{"compound": "CeNO4", "space_group": "Cmcm", "system": "uniaxial [100] strain of -3%", "method": "MACE-MPA-0 (machine-learned potential)", "volume [Å³ per atom]": 17.1}
{"compound": "vanadium rhenium sulfide V3ReS8", "space_group": "Pmm2", "method": "PBE+D3(BJ)", "volume [Å³ per atom]": 16.5}
{"compound": "BN", "space_group": "P-6m2", "system": "WC-type input structure", "experimental value": "BN (F-43m): volume 5.91 Å³/atom (diffraction)", "method": "r2SCAN+rVV10", "volume [Å³ per atom]": 5.9}
{"compound": "ordered Si0.125Ge0.875", "space_group": "Pmm2", "method": "MACE-MPA-0 (machine-learned potential)", "volume [Å³ per atom]": 23.1}
{"compound": "B4P2AsSb", "space_group": "Pmm2", "method": "MACE-MPA-0 (machine-learned potential)", "volume [Å³ per atom]": 13.8}
{"compound": "WC-type MoN", "space_group": "P-6m2", "experimental value": "MoN (P63mc): volume 10.01 Å³/atom (diffraction)", "method": "PBEsol", "volume [Å³ per atom]": 9.9}
{"compound": "Ag6AsPO8", "space_group": "P23", "system": "at 4 GPa", "method": "PBE+D3", "volume [Å³ per atom]": 13.7}
{"compound": "In2PAs", "space_group": "P-4m2", "system": "+2.25% uniaxial strain along [001]", "method": "r2SCAN", "volume [Å³ per atom]": 27.3}
{"compound": "TaSiC2", "space_group": "P63mc", "system": "at 3 GPa", "method": "PET-OMat-S (machine-learned potential)", "volume [Å³ per atom]": 12.2}
{"compound": "InGaAl2O6", "space_group": "R3", "system": "+3% uniaxial strain along [1-100]", "method": "MACE-MPA-0 (machine-learned potential)", "volume [Å³ per atom]": 10.2}
{"compound": "cubic PbTiO3", "space_group": "Pm-3m", "experimental value": "PbTiO3 (P4mm): volume 12.68 Å³/atom (298 K, diffraction)", "method": "PBEsol+U", "volume [Å³ per atom]": 12.1}
{"compound": "InB2N3", "space_group": "P3m1", "method": "PBEsol", "volume [Å³ per atom]": 8.7}
{"compound": "LiNbO3", "space_group": "P4/mbm", "experimental value": "LiNbO3 (R3c): volume 10.62 Å³/atom (diffraction)", "method": "SevenNet-l3i5 (machine-learned potential)", "volume [Å³ per atom]": 11.9}
{"compound": "scandium vanadium silicide ScVSi2", "space_group": "Pmc21", "method": "PBEsol", "volume [Å³ per atom]": 15.0}
{"compound": "LaPbPI2", "space_group": "P-6m2", "method": "rVV10", "volume [Å³ per atom]": 45.3}
{"compound": "B2AsSb", "space_group": "R3m", "system": "uniaxial [0001] strain of -2%", "method": "MACE-MPA-0+D3(BJ) (machine-learned potential)", "volume [Å³ per atom]": 15.7}
{"compound": "tin tungsten oxide SnWO5", "space_group": "I4mm", "method": "r2SCAN", "volume [Å³ per atom]": 18.5}
{"compound": "TaNb3C2N2", "space_group": "Pm", "method": "r2SCAN", "volume [Å³ per atom]": 11.2}
{"compound": "Nb-Ag compound NbAg", "space_group": "Pm-3m", "method": "PBEsol", "volume [Å³ per atom]": 17.4}
{"compound": "ceria (CeO2)", "space_group": "Fm-3m", "experimental value": "volume 13.19 Å³/atom (295 K, diffraction)", "method": "r2SCAN", "volume [Å³ per atom]": 13.4}
{"compound": "WReS3Se", "space_group": "P3m1", "method": "optB88-vdW", "volume [Å³ per atom]": 18.8}
{"compound": "hafnium vanadium niobium nitride HfVNb2N4", "space_group": "P2/m", "method": "PBE", "volume [Å³ per atom]": 10.5}
{"compound": "BaCu2PBr", "space_group": "I4mm", "method": "PBE", "volume [Å³ per atom]": 24.8}
{"compound": "calcium osmium hydride Ca2OsH6", "space_group": "Fm-3m", "system": "(110) biaxial strain, ε = +2%", "method": "PBE", "volume [Å³ per atom]": 10.8}
{"compound": "PdPtS2", "space_group": "C2/m", "method": "PBE+D3(BJ)", "volume [Å³ per atom]": 17.1}
{"compound": "indium lithium oxide InLiO", "space_group": "P4/mmm", "method": "WC", "volume [Å³ per atom]": 13.4}
{"compound": "tetragonal WSi2", "space_group": "I4/mmm", "system": "(001) biaxial strain, ε = -2%", "experimental value": "unstrained WSi2 (I4/mmm): volume 13.48 Å³/atom (diffraction)", "method": "PBE", "volume [Å³ per atom]": 13.2}
{"compound": "beta-GeTe", "experimental value": "volume 27.27 Å³/atom (diffraction)", "method": "PBEsol", "volume [Å³ per atom]": 25.6}
{"compound": "potassium zinc telluride K6ZnTe4", "space_group": "P63mc", "system": "(0001) biaxial strain, ε = -1%", "method": "PBE", "volume [Å³ per atom]": 39.9}
{"compound": "Mn-Fe-Al compound MnFe2Al", "space_group": "I4/mmm", "system": "at 3 GPa", "method": "PET-OMat-S (machine-learned potential)", "volume [Å³ per atom]": 11.3}
{"compound": "CrBC", "space_group": "P-6m2", "method": "r2SCAN", "volume [Å³ per atom]": 7.4}
{"compound": "PtGe3Se3Te", "space_group": "P4/mmm", "system": "+1% uniaxial strain along [110]", "method": "r2SCAN", "volume [Å³ per atom]": 21.6}